Simulation summary

formula, symmetry, system, functional, remark, result, observed
C14 Laves phase ThMn2, P63/mmc, -, LDA, -, D(E) averaged from about 0.4 eV below to about 0.4 eV above E_F 1.622 states/eV per atom; near-E_F spin polarization -14.15 %; highest spin moment of any atom 2.367 μB, -
O6Sb2Sn, R3, -, PBE+D3(BJ), -, lattice constant a 5.635 Å; unit-cell parameter c 14.74 Å; mass density 5.633 g/cm^3; average nearest-neighbor distance 2.047 Å; shortest Sn–neighbor distance in the first coordination shell 2.058 Å; longest Sn bond length in the first coordination shell 2.200 Å, -
fcc Cu, -, -, AM05, -, K_0 163 GPa, bulk modulus 139 GPa (99.90% pure)
zincblende CdO, -, -, HSE, -, computed E_g (direct) 0.994 eV, "CdO (phase not stated): smallest direct gap 2.28 eV (100 K, thermoreflectance)"
B2LuO6V, R-3, -, PBE+U, -, volume per atom 10.3 A^3/atom, -
AsGa3P2, Imm2, -, r2SCAN+D3(BJ), -, hole effective mass m_h* harmonically averaged over directions 0.198 m0, -
Ti3Pt3Ge2Si, P3m1, -1% biaxial strain in the (0001) plane, LDA, -, computed E_g (direct) 1.294 eV, -
ordered In0.5Al1.5O3, Pm, -, GGA-PBEsol, -, computed E_g (direct) 2.030 eV, -
BN, Fmm2, -0.75% biaxial strain in the (010) plane, rev-vdW-DF2, -, lattice constant a 2.494 Å; unit cell dimension b 6.553 Å; unit-cell parameter c 4.312 Å; mass density 2.339 g/cm^3; average nearest-neighbor distance 1.438 Å; shortest N–neighbor distance in the first coordination shell 1.438 Å, "unstrained BN (cubic (borazon), F-43m): density 3.45 g/cm³ (single crystal)"
γ-CuBr, F-43m, "+2% biaxial strain in the (111) plane, other dimensions held", PET-MAD-S 1.6 (machine-learned potential), without LO-TO splitting, maximum zone-center phonon frequency (no LO-TO splitting) 120 cm-1, "unstrained CuBr (F-43m): highest zone-centre phonon 138 cm⁻¹ (single crystal, 80 K, Raman)"
Ru4RhCoAl6, P4mm, "+2.25% biaxial strain in the (001) plane, other dimensions held", GGA-PBEsol, -, energy relative to the unstrained structure 18.72 meV/atom; ⟨σ_∥⟩ (tension positive) 9.870 GPa, -
ordered AlSe0.5S0.5, -, nanosheet, LDA, -, E_f -0.79 eV/atom, -
CuFeY, Imma, "+2% (001) biaxial strain, out-of-plane dimension fixed", GGA-PBE, -, magnetic moment per atom 0.48 μ_B/atom, -
As2Cl12Cs4Mg, R-3m, +1% biaxial strain parallel to (10-10), HSE06@PBE, -, computed energy gap 4.16 eV, -
ordered Cd0.5Zn0.5Ga2O4, F-43m, -, GFN1-xTB (tight binding), -, softest optical mode frequency at q = 0 (negative if unstable) 72.51 cm-1, -
B2InN3, Cm, +3% [100]/[010] shear strain, GGA-PBE, -, energy relative to the unstrained structure 4.302 meV/atom; shearing stress 4.156 GPa, -
Al8Ir2NiRh, C222, -, MACE-MPA-0 (machine-learned potential), -, softest optical mode frequency at q = 0 (negative if unstable) 54.30 cm-1, -
CEuOSi, P3m1, -, GGA-PBEsol, -, E_f -0.35 eV/atom, -
hexagonal Cl3La, -, -0.8% biaxial strain parallel to (0001), LDA, -, volume per atom 24.6 A^3/atom, -
RuNbCN, P-6m2, -, GGA-PBEsol, -, D(E) averaged from about 0.2 eV below to about 0.2 eV above E_F 0.745 states/eV per atom; average electron speed at the Fermi level 3.849 10⁵ m/s, -
pyrochlore Hg2Nb2O7, -, +0.5% biaxial strain parallel to (001), GGA-PBEsol, -, softest optical mode frequency at q = 0 (negative if unstable) -106.6 cm-1, -
CuAu-ordered In0.5Ga0.5Sb, P-4m2, uniaxial strain ∥ [100]: +1.2%, GGA-PBEsol, -, volume per atom 31.7 A^3/atom, -
Hf2Zr4CB5, P3m1, -3% uniaxial strain along [0001], PET-OMat-S (machine-learned potential), -, volume per atom 14.1 A^3/atom, -
C7GeSi6, R3m, -, GGA-PBE, -, electron effective mass m* 0.42 m0, -
O3Sc2, R-3c, uniaxial strain ∥ [1-100]: -2%, rev-vdW-DF2, -, computed E_g (direct) 4.262 eV, "unstrained O3Sc2 (cubic, Ia-3): band gap 6.0 eV"
NbSnS2Se2, -, sheet, WC, -, D(E) averaged from about 0.2 eV below to about 0.2 eV above E_F 0.457 states/eV per atom, -
HfSb2Se2Sr, P4mm, -, PET-OMAD-S (machine-learned potential), -, E_f -0.96 eV/atom, -
HfPtSi, F-43m, +1% biaxial strain in the (110) plane, PBE0@PBE, -, computed E_g (direct) 3.171 eV, -
ordered PbZnS0.5Se1.5, Pm, -, HSE06@PBE, -, computed E_g (direct) 1.659 eV, -
Ag3AsSe3, R3c, "+2.25% (0001) biaxial strain, out-of-plane dimension fixed", GGA-PBEsol, -, computed energy gap 0.63 eV, -
Se3W, P4/nmm, -, r2SCAN+rVV10, -, volume per atom 33.5 A^3/atom, -
hexagonal Ta5Si3, P63/mcm, -1% biaxial strain in the (0001) plane, GGA-PBE, -, computed energy gap 0.00 eV, "unstrained Ta5Si3 (hexagonal, P63/mcm): band gap 0 eV (metallic, no gap)"